Computed values

Formula  Space group  System  Theory  Remark  Result  expt.
TiCaSrO4  I4mm  -  DFT (LDA)  -  computed lowest direct bandgap 2.050 eV  -
SnAl2Ga2O8  C2/m  -  DFT-PBEsol  doubtful  mh* (harmonic average over directions) 3.307 m_e  -
CuY2NaS4  Cmcm  -  DFT-PBEsol  -  mh* (harmonic average over directions) 0.640 m_e; Hill-averaged shear modulus GH 32.22 GPa; Hill Young's modulus EH 81.36 GPa  -
La2PdCoSi4  Amm2  -  DFT-PBEsol  -  lattice parameter a 6.513 Å; b 3.928 Å; unit cell dimension c 11.48 Å; density 6.282 g/cc; average nearest-neighbour interatomic distance 2.520 Å  -
ordered Ga0.5Al0.5Bi  P-4m2  -  PET-MAD-S 1.6 (machine-learned potential)  -  volume 32 Å3/atom  -
ZrAl2SrO6  R32  -  DFT-PBEsol  -  ΔEf -3.1 eV per atom  -
HfSiGe2  P3m1  -  PET-MAD-S 1.6 (machine-learned potential)  -  lowest zone-center optical phonon frequency (negative if imaginary) -29.72 cm⁻¹  -
ordered Si0.5Ge0.5  P2/c  -  DFT-PBE  -  volume 17 Å3/atom  -
Mg3SeTe2  Imm2  -  PET-MAD-S 1.6 (machine-learned potential)  -  bulk elastic modulus 39 GPa  -
ordered MoS0.5Se1.5  P-3m1  -  DFT-PBE  doubtful: it includes the strain energy of another functional's geometry  ΔEf -0.7 eV per atom  -
NiCu  P-6m2  at 7.5 gigapascals  EAM (force field)  -  volume 11 Å3/atom  -
ordered Hf0.5Zr0.25Ti0.25O2  I-42m  uniaxially strained by +1% along [110]  DFT-r2SCAN  -  mh* (harmonic average over directions) 1.663 m_e; E_strain -0.254 meV/atom; stress along the uniaxial loading direction (positive for tension) -0.673 GPa  -
AlGaInAs3  P3m1  -  DFT-PBEsol  -  computed lowest direct bandgap 0.169 eV  -
SiO2  Ima2  -  Tersoff (force field)  -  volume 19 Å3/atom  SiO2 (P3221): volume = 13.03 Å³/atom (diffraction)
Bi2STe2  R3m  -  HSE06@PBE  -  computed lowest direct bandgap 0.961 eV  Bi2STe2 (R-3m): band gap = 0.22 eV (polycrystal, from the Seebeck coefficient against temperature)
ordered W0.25Mo0.75  Cmmm  uniaxially strained by -3% along [010]  DFT-PBEsol  without LO-TO splitting  maximum zone-center phonon frequency (no LO-TO splitting) 267 cm⁻¹  -
antimony(III) selenide  Pnma  uniaxially strained by -0.75% along [010]  PBE+D3(BJ)  -  computed lowest direct bandgap 0.823 eV  unstrained Sb2Se3 (orthorhombic, Pnma): smallest direct gap = 1.17 eV (298 K)
Au2Pb  Fd-3m  +3.6% biaxial strain in the (110) plane, other dimensions held  DFT-r2SCAN  doubtful  E_strain 31.65 meV/atom  -
ordered TiSi0.75Ge0.25  P2/m  (100) plane strained biaxially by +1%  PBEsol+SOC  -  density of states within about 0.2 eV of the Fermi energy 0.531 states/eV per atom  -
ordered Cd0.25Hg0.75Se0.5Te0.5  Pm  -  DFT-PBEsol  -  mean distance d_avg of the 4 nearest atoms from the Hg site 2.747 Å  -
hcp zinc metal  -  uniaxially strained by -1% along [0001]  PBE+D3(BJ)  -  density of states within about 0.2 eV of the Fermi energy 0.181 states/eV per atom; average Fermi velocity 14.57 10⁵ m/s; E_strain 0.757 meV/atom; stress along the uniaxial loading direction (positive for tension) -1.282 GPa  -
monoclinic zirconium oxide  P21/c  uniaxially strained by +1% along [001]  SevenNet-0 (machine-learned potential)  -  volume 12 Å3/atom  unstrained ZrO2 (P21/c): volume = 11.88 Å³/atom (diffraction)
HfTe2I2  -  atomically thin sheet  r2SCAN+SOC  doubtful: it includes the strain energy of another functional's geometry  ΔEf -0.8 eV per atom  -
GeSi2N4  Imma  +2.4% uniaxial strain along [100], other dimensions held  DFT-PBEsol  -  stress along the uniaxial loading direction (positive for tension) 13.67 GPa  -